HfZrS2Se2, sheet
functional: PBEsol
computed band gap Eg: 0.6 eV

Al4Sb3P (P-43m)
functional: GW (G₀W₀@PBE)
computed band gap Eg: 1.4 eV

antiperovskite La3InN (Pm-3m), -1% biaxial strain in the (001) plane
functional: PBEsol
computed band gap Eg: 0.0 eV

Pb3Hf2O7 (I4/mmm), at 1.5 GPa
functional: r2SCAN+rVV10
computed band gap Eg: 2.4 eV

monoclinic Ba2BiTaO6
functional: HSE06@PBE
computed band gap Eg: 3.7 eV
measured: Ba2BiTaO6 (R-3): band gap = 3.2 eV (film, 40 nm, optical absorption)

Li2TaNbO6 (C2), +2% biaxial strain in the (100) plane, other dimensions held
functional: HSE06@PBE
computed band gap Eg: 5.8 eV

FeCo2Ni3 (C2/m), P = 20 GPa
functional: PBEsol
computed band gap Eg: 0.0 eV

ZrO2 (P42/nmc), P = 3 GPa
functional: PBE
computed band gap Eg: 4.1 eV
measured: ZrO2 (tetragonal, P42/nmc) at ambient pressure: band gap = 5.8 eV

Nb3ZrN4 (C2/m), on the lattice of Hf3ZrN4
functional: LDA
computed band gap Eg: 0.0 eV

Al2O3 (R3m), +2.4% uniaxial strain along [0001]
functional: GW (G₀W₀@PBE)
computed band gap Eg: 6.3 eV
measured: unstrained Al2O3 (α (corundum), R-3c): band gap = 9.0 eV (approximate value)

TiNbSi4 (Amm2), uniaxial strain ε = -3% along [001]
functional: PBEsol
computed band gap Eg: 0.0 eV

wurtzite AlN (P63mc)
functional: MS2
computed band gap Eg: 4.7 eV
measured: band gap = 6.1 eV

4H-GeC, (0001)-plane biaxial strain: +2%, cell clamped out of plane
functional: PBEsol
computed band gap Eg: 1.9 eV

GaBAs2 (P-4m2)
functional: HSE06
computed band gap Eg: 1.2 eV

Fe2W (P63/mmc), +2.4% shear deformation between [0001] and [1-100]
functional: PBEsol
remark: doubtful
computed band gap Eg: 0.0 eV

BaPbZr2O6 (Pmm2), biaxially strained by -3% in the (001) plane
functional: HSE06@PBE
computed band gap Eg: 4.9 eV